Calculated properties

Nb10SnPb (C2/m) / DFT-HSE06 / electronic density of states near the Fermi level (within about 0.4 eV) 0.618 states/eV per atom
Ca3La3AlGa2Si3 (C2) / HSEsol / electronic density of states near the Fermi level (within about 0.4 eV) 0.380 states/eV per atom
monoclinic LaThSe4Cl4 (C2, monoclinic) / DFT-r2SCAN / electronic density of states near the Fermi level (within about 0.4 eV) 0.128 states/eV per atom
CSn3 (P3m1) / DFT-PBEsol / electronic density of states near the Fermi level (within about 0.4 eV) 0.344 states/eV per atom
trigonal LiYAl4 (P-3m1, trigonal) / SCAN / electronic density of states near the Fermi level (within about 0.4 eV) 0.399 states/eV per atom
HfAuAl (Amm2) / mBEEF (remark: doubtful: the cells may differ in a second way, such as a distortion that only some of them made, so their differences needn't come from the stated change) / electronic density of states near the Fermi level (within about 0.4 eV) 0.503 states/eV per atom
orthorhombic ScCo2BSi (Fmm2, orthorhombic) / HISS / electronic density of states near the Fermi level (within about 0.4 eV) 0.228 states/eV per atom
magnesiocoulsonite (MgV2O4), uniaxial [001] strain of +1.6% / MS-B86bl (remark: not the ground state) / electronic density of states near the Fermi level (within about 0.4 eV) 0.479 states/eV per atom / spin polarisation near the Fermi level 99.48 % / largest local spin magnetic moment μ_spin 1.860 Bohr magnetons; vs lab value: MgV2O4 (Fd-3m): ordered moment = 0.47 μB (for V, the component along c, at a low temperature, by neutron diffraction, on a single crystal)